Hg2Sn2STe3 (space group Pmmm)
functional: GAM
calculated band-gap energy: 0.00 eV

Zr4C (space group Pm-3m, #221)
functional: DFT (r2SCAN)
electronic DOS in a window of about ±0.2 eV centered on the Fermi energy: 1.167 states/eV per atom
shear modulus (VRH average): 58.13 GPa
polycrystalline Young's modulus (Hill): 151.7 GPa
C11: 201.3 GPa
C12: 93.46 GPa
C44: 61.13 GPa

elpasolite Cs2NaYBr6 (space group Fm-3m), +0.8% biaxial strain in the (001) plane
functional: DFT (PBEsol)
remark: doubtful
m_h* (harmonic average over directions): 1.340 m_e

CoCrSb (space group Pnma, #62)
functional: DFT (r2SCAN)
remark: doubtful
E_f: 0.19 eV per atom

HgCd3S3Te (space group P3m1), on the lattice of HgZn3S3Te
functional: DFT (r2SCAN)
calculated band-gap energy: 0.00 eV

SrMoS4 (space group I4_1/amd, #141)
functional: AM05
calculated band-gap energy: 1.10 eV

Np2Rh2Zn (space group P4/mbm, #127)
functional: hybrid DFT (HSE06)
electronic DOS in a window of about ±0.2 eV centered on the Fermi energy: 0.558 states/eV per atom
degree of spin polarisation around E_F: 7.15 %
highest spin magnetic moment among all atomic sites: 3.467 Bohr magnetons

NaAlSiO4 (space group C2, #5)
functional: revTPSS
electron band mass: 0.49 m_e

CdSn3Se4 (space group R-3m, #166), R3m order with 25% unlike pairs
functional: hybrid DFT (HSE06)
remark: doubtful: it includes the strain energy of another functional's geometry
energy per atom referenced to the R-3m atomic arrangement: -0.010 meV per atom

fcc Ti
functional: MS2
electronic DOS in a window of about ±0.2 eV centered on the Fermi energy: 1.571 states/eV per atom
Fermi-surface average of v_F: 3.455 10⁵ m/s

HfAlN (space group P4/nmm, #129)
functional: DFT (PBEsol)
compression modulus: 139 GPa

Y3RuPb3Ge2 (space group P-62m, #189)
functional: optB86b-vdW
electronic DOS in a window of about ±0.2 eV centered on the Fermi energy: 0.500 states/eV per atom

Ba5AgZn4 (space group P4/mmm, #123)
functional: DFT (LDA)
electronic DOS in a window of about ±0.2 eV centered on the Fermi energy: 0.852 states/eV per atom

TiVSn2S8 (space group P2/m, #10)
functional: rev-vdW-DF2
net spin moment: 0.05 μB/atom

NiAgPd2Al2 (space group P3m1, #156)
functional: MACE-MPA-0 (machine-learned potential)
average volume per atom: 14.5 Å^3/atom

ZnAlPSe (space group R3m)
functional: AFQMC
cohesive energy of the solid: 3.584 eV per atom

NaPdAu3C6N6 (space group P312, #149), at 4 GPa
functional: DFT (r2SCAN)
cell parameter a: 5.942 angstrom
lattice parameter c: 8.301 angstrom
calculated density: 5.733 g/cc
mean NN distance: 1.442 angstrom
minimum first-shell coordination distance d_min of Pd: 2.153 angstrom
distance from palladium to the furthest atom in its first coordination sphere: 2.153 angstrom

Ag3PS4 (space group Pmn2_1, #31), -2.4% uniaxial strain along [010]
functional: DFT (PBEsol)
remark: doubtful
m_h* (harmonic average over directions): 0.750 m_e

Cu4AgAl5 (space group P4/mmm, #123), on the lattice of Cu4NiAl5
functional: PET-OMat-S (machine-learned potential)
compression modulus: 156 GPa

Nb2Zr2Se7Te (space group Pm, #6)
functional: r2SCAN+D3(BJ)
calculated density: 6.011 g/cc
mean NN distance: 2.640 angstrom
cell parameter a: 6.335 angstrom
b-axis length: 3.637 angstrom
lattice parameter c: 12.57 angstrom
conventional unit-cell parameter β: 90.06 °

Sr2GeS3 (space group C2/c, #15)
functional: evGW0@PBEsol
calculated band-gap energy: 3.23 eV

CuCrO2 (space group P63/mmc), +1.5% biaxial strain in the (0001) plane
functional: M11
net spin moment: 0.75 μB/atom

NbRu2Fe (space group P4/mmm)
functional: DFT (r2SCAN)
C12: 189.0 GPa
C13: 152.3 GPa
C33: 377.4 GPa
C44: 95.39 GPa
highest spin magnetic moment among all atomic sites: 3.451 Bohr magnetons
orbital part of the moment on the most strongly magnetic element: 0.062 Bohr magnetons

R-Nb2O5 (space group C2/m, #12), -1.5% biaxial strain in the (100) plane
functional: DD-r2SCANH
calculated E_g^dir: 5.137 eV
experiment: unstrained Nb2O5 (orthorhombic T-phase, Pbam): band gap = 3.42 eV (powder, UV-vis spectroscopy)

UBi2O6 (space group P-3m1), +3% biaxial strain in the (0001) plane
functional: mTASK
electron band mass: 3.67 m_e

C10H6Br2AgI4N2 (space group P-1, #2), at 2 GPa
functional: HSE06+D3(BJ)
average volume per atom: 15.8 Å^3/atom

BaPdBN (space group P4/nmm, #129)
functional: PET-OMat-S (machine-learned potential)
C44: 27.00 GPa
Voigt-Reuss-Hill Poisson ratio ν_VRH: 0.328
polycrystalline longitudinal sound velocity: 4.608 km/s
isotropic aggregate V_S: 2.332 km/s
Debye characteristic temperature from elastic data: 303.6 K

Cs3In3Sb2 (space group R-3m, #166)
functional: PET-MAD-S 1.6 (machine-learned potential)
remark: without LO-TO splitting
highest Γ-point phonon frequency: 144 cm^-1

B2 PuSb
functional: DFT (PBEsol)
electronic DOS in a window of about ±0.2 eV centered on the Fermi energy: 3.957 states/eV per atom
Fermi-surface average of v_F: 0.962 10⁵ m/s
degree of spin polarisation around E_F: 74.26 %
highest spin magnetic moment among all atomic sites: 5.095 Bohr magnetons
experiment: PuSb (Fm-3m): ordered moment = 0.63 μB (for Pu)

KCs3I4 (space group Cmmm)
functional: DFT (PBEsol)
electron band mass: 0.34 m_e

Ir5InAl4 (space group P4/mmm, #123)
functional: DFT (r2SCAN)
electronic DOS in a window of about ±0.2 eV centered on the Fermi energy: 0.227 states/eV per atom
shear modulus (VRH average): 114.5 GPa
polycrystalline Young's modulus (Hill): 295.2 GPa
C11: 413.6 GPa
C12: 131.4 GPa
C13: 164.7 GPa

PtPd3P (space group C2/m, #12), +2% biaxial strain in the (001) plane
functional: DFT (r2SCAN)
remark: doubtful
mean NN distance: 2.396 angstrom
minimum first-shell coordination distance d_min of Pt: 2.392 angstrom
distance from platinum to the furthest atom in its first coordination sphere: 2.416 angstrom